| formula | space group | system | expt. | method | result |
|---|---|---|---|---|---|
| SrMg$_2$Bi$_2$ | P-3m1 | at the lattice parameters of CaMg$_2$Bi$_2$ | - | GGA-PBEsol | elastic constant C33 71.42 GPa; elastic constant C44 30.78 GPa; Poisson's ratio (Hill average) 0.264; longitudinal speed of sound in a polycrystal 3.624 km/s; transverse speed of sound in a polycrystal 2.051 km/s; elastic Debye temperature 219.9 K |
| Ga$_3$P$_2$As | P3m1 | - | - | GGA-PBE | elastic constant C33 151.2 GPa; elastic constant C44 42.18 GPa; Poisson's ratio (Hill average) 0.225; Vickers hardness (empirical estimate) 7.159 GPa; longitudinal speed of sound in a polycrystal 5.513 km/s; transverse speed of sound in a polycrystal 3.283 km/s |
| MgCdSe2 | I-42d | - | - | LDA | elastic constant C33 71.35 GPa; elastic constant C44 23.39 GPa |
| ordered Ba$_{0.5}$Ca$_{0.5}$ZrO$_3$ | P4/mmm | at the lattice parameters of BaSrZr$_2$O$_6$ | - | GGA-PBEsol | elastic constant C33 319.5 GPa; elastic constant C44 48.29 GPa; Poisson's ratio (Hill average) 0.289; longitudinal speed of sound in a polycrystal 6.994 km/s; transverse speed of sound in a polycrystal 3.813 km/s; elastic Debye temperature 520.7 K |
| Al2AsSb | P3m1 | - | - | GGA-PBEsol | elastic constant C33 126.4 GPa; elastic constant C44 25.71 GPa |
| wurtzite GaAs | - | - | GaAs (F-43m): Poisson's ratio = 0.244 (isotropic average of measured elastic constants), longitudinal speed of sound = 5.24 km/s, transverse speed of sound = 3.35 km/s (single crystal, 300 K, piezoelectrically active shear mode); GaAs (cubic, F-43m): Knoop hardness = 7.35 GPa (298 K) | r²SCAN | elastic constant C33 164.9 GPa; elastic constant C44 38.55 GPa; Poisson's ratio (Hill average) 0.232; Vickers hardness (empirical estimate) 7.120 GPa; longitudinal speed of sound in a polycrystal 5.057 km/s; transverse speed of sound in a polycrystal 2.989 km/s |
| wurtzite AlN | - | - | C33 = 395 GPa (wurtzite), C44 = 118 GPa (hexagonal, single crystal, 298 K), Poisson's ratio = 0.24 (ceramic, 298 K, hot-pressed), Knoop hardness = 1230 kgf/mm² (hexagonal, load 1 kgf), longitudinal speed of sound = 10127 m/s (wurtzite), transverse speed of sound = 6333 m/s (wurtzite) | GGA-PBEsol | elastic constant C33 356.6 GPa; elastic constant C44 112.0 GPa; Poisson's ratio (Hill average) 0.251; Vickers hardness (empirical estimate) 18.16 GPa; longitudinal speed of sound in a polycrystal 10.54 km/s; transverse speed of sound in a polycrystal 6.077 km/s |
| ordered Cs$_{0.5}$Rb$_{0.5}$Cl | R-3m | - | - | GGA-PBE | elastic constant C33 19.50 GPa; elastic constant C44 9.59 GPa; Poisson's ratio (Hill average) 0.280; longitudinal speed of sound in a polycrystal 2.752 km/s; transverse speed of sound in a polycrystal 1.522 km/s; elastic Debye temperature 146.6 K |
| ordered AlP$_{0.5}$As$_{0.5}$ | P3m1 | - | - | r²SCAN | elastic constant C33 173.3 GPa; elastic constant C44 38.29 GPa; Poisson's ratio (Hill average) 0.262; Vickers hardness (empirical estimate) 7.071 GPa; longitudinal speed of sound in a polycrystal 6.888 km/s; transverse speed of sound in a polycrystal 3.912 km/s |
| K2AgI3 | P-3m1 | - | - | GGA-PBEsol | elastic constant C33 28.82 GPa; elastic constant C44 10.91 GPa; Poisson's ratio (Hill average) 0.398 |
| KNa$_2$AsO$_4$ | I-42m | - | - | GGA-PBEsol | elastic constant C33 41.00 GPa; elastic constant C44 25.13 GPa; Poisson's ratio (Hill average) 0.295; longitudinal speed of sound in a polycrystal 4.765 km/s; transverse speed of sound in a polycrystal 2.570 km/s; elastic Debye temperature 346.4 K |
| wurtzite CdSe | - | - | C33 = 83.6 GPa (hexagonal, single crystal, constant electric field), C44 = 13 GPa, Poisson's ratio = 0.37, longitudinal speed of sound = 3.63 km/s, transverse speed of sound = 1.54 km/s (single crystal, 300 K, piezoelectrically active shear mode), Debye temperature = 181 K | PBE+D3 | elastic constant C33 78.42 GPa; elastic constant C44 11.57 GPa; Poisson's ratio (Hill average) 0.378; longitudinal speed of sound in a polycrystal 3.492 km/s; transverse speed of sound in a polycrystal 1.548 km/s; elastic Debye temperature 170.4 K |